First-principles data

Task: estimate the MACE-MPA-0 (machine-learned potential) result for cubic La3MgO (Pm-3m).
Answer: V/N 26.5 Å3/atom

Task: estimate the r2SCAN+rVV10 result for Mo3IrPtAl3 (P3) (P3 order with 50% unlike pairs).
Answer: DOS near E_F (about ±0.4 eV) 0.755 states/eV per atom and relative energy E_rel (reference: R3 ordering) -3.942 meV per atom

Q: What does DFT (PBEsol) give for monoclinic ZnCdCs4Si2 (C2/m)?
A: The m_h* (harmonic average over directions) is 0.418 m_0.

Task: estimate the DFT (PBEsol) result for orthorhombic MnKFrF5 (Pmmm) (remark: doubtful).
Answer: electron band mass 8.59 m_0

Q: What does r2SCAN meta-GGA give for Co3Ga2Zn2 (R-3m) (on the lattice of Co3Ga2Al2)?
A: The average distance from each atom to its closest neighbor is 2.410 Å and the mean distance between the zinc site and the 7 closest atoms is 2.441 Å.

Task: estimate the HSE06 hybrid DFT result for Cu2ZnGeTe4 (Ama2) (-0.75% uniaxial strain along [010]).
Answer: calculated band gap 0.36 eV

Q: What does r2SCAN meta-GGA give for monoclinic SnMg4Sr4Ge3 (Pm)?
A: The V/N is 26.7 Å3/atom.

Q: What does MACE-MPA-0 (machine-learned potential) give for rhombohedral SnFe4Hf3 (R-3m)?
A: The V/N is 15.2 Å3/atom.

Q: What does HSE06 hybrid DFT give for monoclinic NbLaCa2O6 (C2/m)?
A: The calculated band gap is 4.54 eV.

Q: What does rMS-RPBEl give for monoclinic ordered Hf0.25Ti0.75Al2 (Cm)?
A: The DOS near E_F (about ±0.4 eV) is 0.432 states/eV per atom.

Q: What does SevenNet-l3i5+D3(BJ) (machine-learned potential) give for triclinic C20H10Cl8O4 (P-1)?
A: The Hill shear modulus is 4.12 GPa, the E_VRH is 10.81 GPa and the VRH Poisson's ratio is 0.311.

Q: What does PET-OMat-S (machine-learned potential) give for HfTiO4 (Cmmm)?
A: The bulk elastic modulus is 212 GPa.
Experimentally, HfTiO4 (columbite-type (alpha-PbO2), disordered cations, Pbcn) has a bulk modulus of 147 GPa (ceramic, 300 K, high-pressure x-ray diffraction).